Computed values

## W2NiPt3 (space group Pmmm)
r²SCAN results
volume: 14.5 Å³/atom

## CuHfF7 (space group P21)
r2SCAN+rVV10 results
shear modulus: 60 GPa
Young's modulus: 139 GPa

## CuTaWO6 (space group P-421m)
HSE06 results
theoretical least direct gap: 2.61 eV
theoretical band gap with spin-orbit coupling: 2.37 eV
density: 8.04 g/cm³
energy above competing phases: 53 meV/atom

## YBO3 (space group R-3c)
r2SCAN+rVV10 results
shear modulus: 59 GPa
Young's modulus: 157 GPa

## Sc3TiTa4C8 (space group R-3m)
r²SCAN results
energy above competing phases: 5 meV/atom

## RhAsSe (space group P21)
r2SCAN+rVV10 results
magnetic moment: 0.00 μB/atom

## FeRh (space group P4/nmm)
r²SCAN results
volume: 13.3 Å³/atom
experimental value: FeRh (Pm-3m): volume 13.41 Å³/atom (diffraction)

## ZnAlSbTe (space group R3m), (11-20) facet, slab: large
the study of adsorption in HSE06 (starting from r2SCAN's structures) results
adsorption energy of NH3 by HSE06: -1.40 eV

## Sn2PBr (space group R-3m), (01-12) surface
r2SCAN+rVV10 results
surface energy: 0.32 J/m2

## Ti16Cu11P16S8 (space group P-3m1), (0001) facet, slab: large
r²SCAN results
adsorption energy of H2O by r2SCAN: -0.79 eV

## CsNi4As2 (space group Cmmm)
r²SCAN results
shear modulus: 32 GPa
Young's modulus: 82 GPa

## HfFeSb (space group F-43m), elements: Hf and Sb
r²SCAN results
energy of the cheapest swap of Hf and Sb: 3.63 eV

## Ti2GaGe3 (space group Pmma)
r²SCAN results
theoretical band gap: 0.00 eV

## Ca9CdSiAs10 (space group P-6)
r2SCAN+rVV10 results
volume: 28.0 Å³/atom

## VRu3Ir3 (space group P63/m)
r²SCAN results
bulk modulus: 343 GPa

## HfCo2B2 (space group I4/mmm), compare: mixture
RPBE results
volume in RPBE: 10.38 Å³ per atom
formation energy in RPBE: -0.648 eV per atom